In the lab, ScIr (Pm-3m) shows a formation enthalpy of -180 kJ/mol (give or take 0.031, by direct synthesis calorimetry). We ran revPBE on B2 ScIr in Pm-3m and found that its energy of formation is -1.00 eV/atom.

We ran r²SCAN with independent particles and G0W0's gap, at 589 nm on strontium copper oxychloride (Sr2CuO2Cl2) in I4/mmm, #139 (structure from r2SCAN relaxation) and found that its refractive index is 2.77 and its birefringence is 1.22.

We ran BLYP on Ta2AlC MAX phase in P63/mmc, #194 (remark: without LO-TO splitting) and found that its top optical phonon is 617 cm-1.

We ran r²SCANh on PbFeO(BO3) in Pnma, #62 and found that its calculated least direct gap is 3.05 eV.

When IrAs2 (P21/c) is measured, the optical gap is 1.0 eV (arsenopyrite type, powder, 298 K, approximate value, diffuse reflectance). We ran B3LYP on iridarsenite (iridium diarsenide) and found that its calculated band gap is 1.52 eV.

We ran r²SCANh on Cs2CuNbSe4 in Fddd, #70 and found that its calculated least direct gap is 2.87 eV.

We ran HSE06+D3 on Sc2Co in I4/mcm (remark: in its own antiferromagnetic order) and found that its net moment is 0.00 μB/atom.

In experiments on As2S3 (P21/c), a = 4.22, b = 9.57, c = 11.46 Å (monoclinic layered orpiment, powder XRD, on the paper's own axes). When orpiment (arsenic(III) sulfide) is calculated with HSEsol, the lattice constant a is 4.272 Å, the lattice constant b is 9.764 Å, the lattice constant c is 12.066 Å and the cell angle β is 110.28 degrees.

We ran SCAN on Mg7Si4O14(OH)2 in C2 (remark: in the model cell's axes, which needn't be the real crystal's) and found that its elastic constant C11 is 274 GPa, its elastic constant C12 is 67.9 GPa, its elastic constant C13 is 93.1 GPa, its elastic constant C33 is 297 GPa, its elastic constant C44 is 96.3 GPa and its elastic constant C66 is 89.3 GPa.

We ran PBE+D3 on La2Ti2O7 in P21 and found that its electronic permittivity is 5.63.

Experiment gives CrS (P63/mmc) a volume of 14.81 Å³/atom (diffraction). We ran rev-vdW-DF2 on monoclinic chromium(II) sulfide and found that its volume is 13.9 Å³/atom.

Experimentally, LaH2 (Fm-3m) has a volume of 15.00 Å³/atom (diffraction). We ran DFT (PBE) on fluorite-type LaH2 in Fm-3m and found that its volume is 15.1 Å³/atom.

We ran DD-r²SCANH with spin-orbit coupling on InVO4 in Cmcm (on the r2SCAN structure) and found that its calculated least direct gap is 5.88 eV.

We ran DFT (r2SCAN) on Nd3Ni13B2 in P6/mmm, #191 and found that its energy of formation is -0.35 eV/atom.

When KLuW2O8 in C2/c is calculated with DFT (LDA), the energy of formation is -2.87 eV/atom.

Experimentally, LaCoGe3 (I4mm) has a = 4.35, c = 9.868 Å (diffraction). When LaCoGe3 in I4mm, #107 is calculated with vdW-DF-cx, the lattice constant a is 4.313 Å and the lattice constant c is 9.785 Å.

In the lab, NaCrSi2O6 (C2/c) shows a volume of 10.47 Å³/atom (diffraction). When NaCrSi2O6 in C2/c is calculated with LAK, the volume is 10.6 Å³/atom.

We ran BLYP on Ba3Tb2P4S16 in Pbcn, #60 and found that its energy of formation is -1.20 eV/atom.

In the lab, NiS (P63/mmc) shows an ordered moment of 1.66 μB (for Ni, 4.2 K, neutron powder diffraction). When millerite (nickel(II) sulfide) in R3m, #160 is calculated with PBE+U, the spin moment of Ni is 1.47 μB.

Measurements on TlAgTe2 (I-4m2) find a volume of 29.23 Å³/atom (diffraction). When TlAgTe2 in I-4m2, #119 is calculated with DFT (PBE), the volume is 30.3 Å³/atom.

When vacancy-ordered double perovskite cesium hexabromostannate is calculated with DFT (r2SCAN), the energy of formation is -1.45 eV/atom.

In the lab, NaNO2 (Imm2) shows an optical gap of 3.14 eV (single crystal, 298 K, approximate, optical absorption edge). When NaNO2 in Imm2 is calculated with RPBE, the calculated band gap is 2.60 eV.

In experiments on KTaO3 (Pm-3m), a = 3.99 Å (perovskite, cubic perovskite cell). When perovskite KTO is calculated with vdW-DF2, the lattice constant a is 4.074 Å.

We ran r²SCAN0 on tetragonal sodium thiophosphate and found that its highest phonon at Γ with LO-TO splitting is 590 cm⁻¹.

We ran vdW-DF3-opt2 on KEuSiS4 in P21 and found that its energy of formation is -1.36 eV/atom.

When C14 HfMn2 in P63/mmc is calculated with DFT (PBEsol), the net moment is 0.25 μB/atom.

When PdPb2 in I4/mcm, #140 is calculated with MS2, the energy of formation is -0.21 eV/atom.

When K2Ce(PO4)2 in I41/amd, #141 is calculated with rev-vdW-DF2, the energy of formation is -2.67 eV/atom.

Measurements on As2O3 (P21/c) find a band gap of 4.0 eV (monoclinic). We ran r²SCAN0 on claudetite (arsenic(III) oxide) in P21/c, #14 and found that its calculated band gap is 6.20 eV.

When zircon-type YAsO4 in I41/amd is calculated with DFT (r2SCAN), the cohesive energy is 5.65 eV per atom.

We ran hybrid DFT (HSE06) on full-Heusler Ru2VSi (remark: in its own antiferromagnetic order) and found that its net moment is 0.00 μB/atom.

We ran r²SCAN+rVV10, harmonic on indium monotelluride (InTe) in Fm-3m, #225 and found that its TO phonon at Γ is 87.4 cm⁻¹.